Calculated properties

With DFT-PBEsol, we obtain for BaPCl (Cc) (remark: doubtful) a total (electronic + ionic) dielectric constant of 12.1.
With HSEsol, we obtain for Ag substituting for Ge in α-PbO2-type GeO2 (Pbcn) (1 in 8) a computed maximum bandgap in the neighbourhood of the Fermi energy of 1.344 eV, a computed energy gap between occupied and unoccupied states of 1.076 eV, a net spin magnetization integrated over the cell of 1 μB and a maximum atom-resolved spin moment of 0.351 μB. In experiments on undoped GeO2 (rutile, P42/mnm), the band gap is 4.68 eV (10 K, optical absorption).
Calculations on Bi substituting for Se in RuTeSe (Pmn21) (1 in 8) with DFT-r2SCAN yield a computed maximum bandgap in the neighbourhood of the Fermi energy of 0.392 eV and a computed energy gap between occupied and unoccupied states of 0.000 eV.
Calculations on a nanosheet of TiNiCl6 (R3) (1 layer thick) with DFT (LDA) yield a total magnetic moment per atom of 0.25 μB per atom.
Calculations on Si5C3 (P-43m) with DFT-PBEsol yield a mass density of 2.927 g cm⁻³, a mean NN distance of 1.988 Å, a length of lattice vector a of 4.643 Å, a mean bond length at the C site for 4-fold coordination of 1.960 Å and a mean bond length at the Si site for 4-fold coordination of 2.049 Å.
Calculations on the (110) surface of WNi (P4/mmm) (9.3 Å film) with AM05 yield a work function φ of 3.93 eV.
With DFT-PBE, we obtain for a (11-20)-oriented surface of ordered AgCl0.5Br0.5 (R-3m) (6.1 Å thick layer) a mean NN distance of 2.775 Å, a film thickness measured between the outermost atomic centers of 4.174 Å and a minimum atomic pair distance r_min of 2.712 Å.
Calculations on a nanosheet of Bi2SbAsSe3Te3 with WC (remark: doubtful) yield an electron affinity χ of 4.78 eV.
With WC, we obtain for CuIrGe2 (Pnnm) a DOS within ~0.2 eV of EF of 0.361 states/eV per atom.
With PET-OMat-S (machine-learned potential), we obtain for MoZrN2 (P-6m2) an elastic tensor component C44 of 118.8 GPa.
Calculations on a (100)-oriented surface of ordered Ta0.8Nb0.2C (C2/m) (13.7 Å thick layer) with vdW-DF-C09 yield a work function φ of 4.06 eV.
Calculations on the point defect Vac_Si⁰ in Pd3PtSiGe3 (Pm) (supercell size: 32 atoms, reference: pure elements) with DFT-r2SCAN (remark: doubtful: it includes the strain energy of another functional's geometry) yield an E_form of 1.19 eV.
With DFT-PBEsol, we obtain for the (001) surface of Ti2NbCN2 (Immm) (18.3 Å film) a surface energy of 2.70 J/m^2.
With revPBE, we obtain for the point defect Vac_Mg⁰ in MgGeN2 (R-3m) (supercell size: 28 atoms, reference: pure elements) (remark: doubtful: it includes the strain energy of another functional's geometry) an E_form of 4.74 eV.
With PBEsol+D3(BJ), we obtain for the (11-20) surface of HgZnSeTe (P3m1) (10.8 Å film) (remark: doubtful: it includes the strain energy of another functional's geometry) a surface energy of 0.45 J/m^2.
Calculations on Pb2SbAs3O12 (P312) with SevenNet-l3i5 (machine-learned potential) yield a ΘD (elastic) of 378.8 K.
With DFT-PBEsol, we obtain for NbP (I4_1md) an average volume per atom of 15.5 Å³ per atom.
Calculations on the point defect Ag_Sn (site 1 of 4) in Sn4Ge2SeTe5 (P3m1) (sublattice concentration 1/12) with DFT-PBE yield a length of lattice vector a of 4.348 Å, a c of 21.90 Å, a ⟨d⟩ from the doped site to its 6 NNs of 3.119 Å and a change in average atomic volume of -2.432 %.
Calculations on Ti2Ni2GeSi (P21/m) with DFT-r2SCAN yield an average volume per atom of 13.4 Å³ per atom.
Calculations on a (100)-oriented surface of Nb3Zr (Cmmm) (11.5 Å thick layer) with ADP (force field) yield a surface energy of 1.43 J/m^2.
With DFT (LDA), we obtain for the (110) surface of rutile TiO2 (P42/mnm) (9.7 Å film) an ionization potential of 7.75 eV. In experiments on the (110) surface of TiO2 (P42/mnm), the ionisation energy is 8 eV ((110) face).
Calculations on a (11-20)-oriented surface of Mg3P2 (P-3m1) (6.2 Å thick layer) with DFT-r2SCAN yield a computed direct band gap of 1.115 eV. In experiments on bulk Mg3P2 (Ia-3), the band gap is 1.6 eV (approximate value).
With PBE0@PBE, we obtain for a (100)-oriented surface of Cs3BrI2 (Cmmm) (6.3 Å thick layer) an electron affinity χ of 0.91 eV.
Calculations on the point defect Re_Mo in Co6MoTa (P4/mmm) (sublattice concentration 1/4) with DFT-PBE yield a length of lattice vector a of 3.610 Å, a c of 7.215 Å, a ⟨d⟩ from the doped site to its 12 NNs of 2.513 Å and a change in average atomic volume of -0.095 %.